C4H3KN2O4 (C2/c): calculated and measured properties

### Volume
| source | value | notes |
|---|---|---|
| expt. | 11.56 Å³/atom | 125 K, diffraction |
| r2SCAN+rVV10 | 11.09 Å³/atom | calculated |